## Ba5In intermetallic (No. 123), (100) plane strained biaxially by -1.2%
PBEsol results
average volume per atom: 50 Å3/atom

## LaNiAl2 intermetallic (No. 63)
HSE06 results
calculated electronic band gap: 0.0 eV

## Hf3TaO (hafnium tantalum oxide) (No. 221), +3% uniaxial deformation along [110]
r2SCAN results
remark: without LO-TO splitting
top zone-centre optical mode: 512 1/cm

## CaMnRhP2 (calcium manganese rhodium phosphide) (No. 119), +0.5% uniaxial deformation along [100]
PBEsol+DMFT results
largest long-lived d-shell local moment in the paramagnetic state: 0.431 μ_B
instantaneous d-shell moment (maximum over sites): 1.972 μ_B
quasiparticle mass enhancement factor m*/mb: 1.357

## YNbO4 (yttrium niobium oxide) (No. 216)
r2SCAN results
formation enthalpy: -3.1 eV per atom

## wurtzite-derived Zn2PN3, (010) biaxial strain, ε∥ = +2%, ε⊥ = 0
r2SCAN+D4 results
⟨ε∞⟩: 5.103
polarization-averaged long-wavelength refractive index: 2.259

## Li9Bi2Sb (lithium bismuth antimonide) (No. 71)
PBEsol results
remark: doubtful
⟨ε∞⟩: 11.61
polarization-averaged long-wavelength refractive index: 3.407

## MgCd4ZnTe6 (magnesium cadmium zinc telluride) (No. 156)
HSE06 results
calculated min. direct gap: 1.728 eV

## NaLiAl2Te4 (I-4)
PBEsol results
remark: without LO-TO splitting
top zone-centre optical mode: 324 1/cm

## Al4As2PSb (I-4)
r2SCAN results
remark: without LO-TO splitting
top zone-centre optical mode: 392 1/cm

## Al4PAs3 (No. 25), -1.5% uniaxial deformation along [001]
rSCAN results
calculated electronic band gap: 1.7 eV

## Sr6S5Se (C2/m)
HSE06 results
calculated min. direct gap: 3.805 eV

## YVO4 (yttrium vanadium oxide) (No. 141), (001) plane strained biaxially by -4.5%
HSE06 results
calculated min. direct gap: 4.469 eV
lab value: unstrained YVO4 (I41/amd): band gap 3.8 eV

## rhombohedral KNbO3, under uniaxial strain of +4.5% in the [11-20] direction, other dimensions fixed
DD-r2SCANH results
calculated electronic band gap: 4.4 eV

## Ag4TiTe4 (I-42m), -4.5% biaxial strain in the (110) plane, other dimensions held
BLYP results
strain energy: 31.48 meV per atom
average in-plane stress (σxx + σyy)/2 (tensile > 0): -3.830 GPa

## MgNi3Ag2 (P-3m1)
PBEsol results
remark: without LO-TO splitting
top zone-centre optical mode: 296 1/cm

## t-HfO2, (110) plane strained biaxially by -1.5%
PBEsol results
lowest optical-branch frequency at the BZ center (negative for an imaginary mode): 106.0 1/cm
mean κ_lat (T = 300 K): 6.715 W m⁻¹ K⁻¹
lattice thermal conductivity perpendicular to the c axis at 300 K: 7.308 W m⁻¹ K⁻¹
c-axis κ_lat at 300 K: 5.530 W m⁻¹ K⁻¹
isotopically pure lattice thermal conductivity κ_pure at 300 K, averaged over x, y and z: 6.723 W m⁻¹ K⁻¹
lab value: unstrained HfO2 (phase not stated): thermal conductivity 1.1 W/(m K) (298 K), thermal conductivity 1.73 W/(m K) (ceramic)

## MgAl2B2O7 (No. 155)
PBEsol results
K0: 114 GPa

## γ′-Ni3Al (Pm-3m), +2.4% biaxial strain in the (110) plane
HISS results
average DOS within approximately ±0.2 eV of the Fermi level: 0.230 states/eV per atom
spin polarisation of the electronic states near the Fermi level: 22.54 %
largest on-site spin moment: 0.579 μ_B
strain energy: 14.17 meV per atom
average in-plane stress (σxx + σyy)/2 (tensile > 0): 7.920 GPa
lab value: unstrained Ni3Al (cubic Cu3Au type (L1_2), Pm-3m): ordered moment 0.075 μB (for Ni, magnetisation)

## MgZn4O5 (magnesium zinc oxide) (No. 119)
PBEsol+U results
harmonic average of the effective mass of holes over crystal directions: 0.777 m_e

## Cd6Si2N (Fm-3m)
PBEsol results
VRH Poisson's ratio: 0.438
speed of sound (longitudinal, polycrystalline): 3.565 km/s
polycrystalline transverse sound velocity: 1.184 km/s
Debye characteristic temperature from elastic data: 150.9 K

## TiZn3 intermetallic (No. 194)
LDA results
average DOS within approximately ±0.2 eV of the Fermi level: 0.510 states/eV per atom

## Au3VSe4 (P-43m), +1.5% biaxial strain in the (110) plane
HSE06 results
calculated electronic band gap: 1.2 eV

## Ni4Ag intermetallic (No. 166), keeping the Pd4Ag lattice
PBEsol results
mean nearest-neighbour (NN) spacing: 2.566 Å
mean distance between the nickel site and the 12 closest atoms: 2.722 Å